DFT-PBEsol predicts that tetragonal Os4Rh5 (I4/mmm) has a formation energy of 0.0 eV per atom.
optPBE-vdW gives tetragonal AgCo6Ni (P4/mmm) (pressure: 9 GPa) a mean density of states in a window of roughly ±0.2 eV centred on EF of 1.179 states/eV per atom, a spin polarization ratio near the Fermi energy of -75.94 % and a largest on-site spin moment of 1.633 μ_B.
hybrid DFT (HSE06) predicts that CaZnBiSb (I4/mmm) (+1% biaxial strain in the (100) plane) has a mean density of states in a window of roughly ±0.2 eV centred on EF of 0.119 states/eV per atom, an E(ε) − E(0) of 1.185 meV/atom and a mean in-plane stress (negative in compression) of 0.660 GPa.
HISS gives hexagonal AsC2Mn4Ni (P-6m2) (+1.6% biaxial strain parallel to (11-20), zero out-of-plane strain) a net magnetic moment μ of 1.6 μB/atom.
DFT-PBEsol gives tetragonal As2La2MnS2Zn (P-4m2) an atomic volume of 22 Å³/atom.
HSE06+D3 predicts that monoclinic Ga4In2S3Se2Te (Cm) has an atomic volume of 26 Å³/atom.
r²SCAN+rVV10 gives orthorhombic MoS8TiW2 (Pmm2) a ρ_calc of 5.803 g/cm^3, a mean nearest-neighbour distance of 2.405 Å, an a-axis lattice constant of 3.200 Å, a lattice parameter b of 12.29 Å, a unit-cell parameter c of 5.590 Å and an average of the 3 shortest interatomic distances from the S site of 2.413 Å.
When ScB2 (P6/mmm) is measured, the volume is 10.08 Å³/atom (diffraction). DFT-PBEsol gives orthorhombic scandium diboride (ScB2) (Cmcm) an atomic volume of 11 Å³/atom.
optPBE-vdW gives rhombohedral BiSe3Si (R-3) a hole effective mass (harmonic mean over directions) of 0.510 m_e.
hybrid DFT (HSE06) predicts that cubic AuF6Rb2Rh (Fm-3m) (keeping the Rb2AgRhF6 lattice) has a computed bandgap of 2.7 eV.
DFT (r2SCAN) predicts that Pd5Cu3 (P4/mmm) has a ρ_calc of 10.96 g/cm^3, a mean nearest-neighbour distance of 2.615 Å, an a-axis lattice constant of 2.742 Å, a unit-cell parameter c of 14.56 Å and an average of the 12 shortest interatomic distances from the Pd site of 2.706 Å.
DFT (r2SCAN) predicts that rhombohedral CeFN (R-3m) has an atomic volume of 14 Å³/atom.
DFT-PBEsol predicts that monoclinic Ag2CuNiO4 (P2/m) ((001) plane strained biaxially by +1%) has a net magnetic moment μ of 0.1 μB/atom.
hybrid DFT (HSE06) gives tetragonal CoMn2Ni2Pt (P4mm) a net magnetic moment μ of 2.0 μB/atom.
DFT-PBEsol predicts that monoclinic Ca2O6PtRu (C2/m) has a mean density of states in a window of roughly ±0.2 eV centred on EF of 0.385 states/eV per atom, a spin polarization ratio near the Fermi energy of 3.11 % and a largest on-site spin moment of 0.815 μ_B.
r²SCAN+SOC gives TiFe3 (Pm-3m) (remark: doubtful) a mean density of states in a window of roughly ±0.2 eV centred on EF of 0.904 states/eV per atom, a largest on-site spin moment of 2.294 μ_B and a maximum absolute local orbital moment of 0.070 μ_B.